First-principles data

W2TeO9 in Cmmm / LDA / computed smallest valence-to-conduction band gap at the same k-point: 1.297 eV
ScGaAlN₃ in I4mm, #107, -2% biaxial strain in the (001) plane / MS2 (remark: doubtful) / conduction-band effective mass: 0.28 m0
ordered K₀.₅Li₀.₅TaO₃ in R3, #146, -1.2% biaxial strain in the (0001) plane / GGA-PBE / conduction-band effective mass: 0.78 m0
ordered ZrS₀.₅Se₀.₅Te in P3m1, #156, +6.75% shear strain between [11-20] and [1-100] / PBE+D3(BJ) / mean nearest-neighbour distance: 2.689 Å / minimum first-shell distance around Te: 2.866 Å / distance from Te to its farthest first-shell neighbor: 2.954 Å
α-quartz SiO₂ in P3₂21, #154, at 3 GPa / GGA-PBE / static k value: 4.8; vs observed: SiO2 (hexagonal, P3121) at ambient pressure: static permittivity = 4.5 (at 1 MHz)
CoPtPAs in Pmm2 / MACE-MPA-0 (machine-learned potential) (remark: without LO-TO splitting) / highest-frequency Γ mode without LO–TO splitting: 296 1/cm
orthorhombic FeSe₂ / r²SCAN / bulk modulus: 125 GPa; vs observed: bulk modulus = 121.6 GPa (marcasite-type orthorhombic, single crystal, 300 K, single-crystal X-ray microdiffraction in diamond anvil cell)
IrPtGeSi in Pm, #6, +1% biaxial strain in the (010) plane / GGA-PBEsol / volume per atom: 15.5 A^3/atom
Na₂CuCl₃ in P-3m1, #164 / PET-OMat-S (machine-learned potential) / volume per atom: 20.6 A^3/atom
HfSSe in P3m1, +1.5% biaxial strain in the (0001) plane / PBE+D3(BJ) / ΔE vs. the undeformed cell: 4.118 meV per atom / half-trace of the in-plane stress tensor (compression negative): 2.185 GPa
HfZr2TiO8 in C2/m / SevenNet-l3i5 (machine-learned potential) / heat of formation: -3.26 eV per atom
AlIn3O6 in R3, -1% biaxial strain in the (10-10) plane / GGA-PBE / lattice parameter c: 14.12 Å / crystal density: 6.562 g/cc / mean nearest-neighbour distance: 2.006 Å / minimum first-shell distance around In: 2.117 Å / distance from In to its farthest first-shell neighbor: 2.318 Å / (10-10) out-of-plane strain: 0.835 %
ordered Sn₁.₅Ge₀.₅C in P3m1, #156, -3.6% biaxial strain in the (0001) plane / GGA-PBEsol / volume per atom: 19.2 A^3/atom
SnSSe in Cm / HSE06 / computed smallest valence-to-conduction band gap at the same k-point: 1.530 eV
ordered Mg₀.₄Zn₀.₆O in Cm, #8, -0.5% biaxial strain in the (001) plane / GGA-PBE / ΔE vs. the undeformed cell: 0.315 meV per atom / half-trace of the in-plane stress tensor (compression negative): -0.717 GPa
Mn₃Ir₂Al₃ in P-6m2, #187, -1% uniaxial strain along [0001] / GGA-PBE / average lateral strain: 0.112 %
Ca4Bi2O in I4/mmm / WC / computed smallest valence-to-conduction band gap at the same k-point: 1.042 eV
ordered In₀.₅Al₀.₅N in P3m1, #156, +1% biaxial strain in the (0001) plane, other dimensions held / GGA-PBEsol (remark: doubtful) / mean electronic dielectric constant ε∞: 6.449
ordered Hf₀.₅Zr₀.₅O₂ in P-4m2, #115, on the lattice of HfTiO4 / mBJ / computed energy band gap: 5.51 eV
ordered InP₀.₂₅As₀.₅Sb₀.₂₅ in Pmm2, #25 / PET-OMAD-S (machine-learned potential) / volume per atom: 28.9 A^3/atom
paraguanajuatite (Bi₂Se₃), at 6 GPa / PBE+D3(BJ) / lowest zone-centre optic mode frequency (negative when imaginary): 53.66 1/cm
CoMgTi₄O₈ in F-43m, #216 / HSE03 (remark: doubtful) / computed energy band gap: 0.00 eV
ordered W₀.₁₂₅Mo₀.₈₇₅N in P-6m2, #187 / MACE-MPA-0 (machine-learned potential) (remark: without LO-TO splitting) / highest-frequency Γ mode without LO–TO splitting: 622 1/cm
fcc Au / GGA-PBEsol / elastic modulus C44: 35.65 GPa / isotropic Poisson ratio (VRH): 0.435 / isotropic aggregate VP: 3.293 km/s / polycrystalline transverse sound velocity: 1.117 km/s / Debye temperature ΘD from the average sound velocity: 147.2 K; vs observed: C44 = 42 GPa (cubic, single crystal, 296.5 K), Poisson's ratio = 0.42 (hard drawn), longitudinal speed of sound = 3.24 km/s (polycrystal, 295 K), transverse speed of sound = 1200 m/s (293 K, hard drawn), Debye temperature = 170 K (approximate)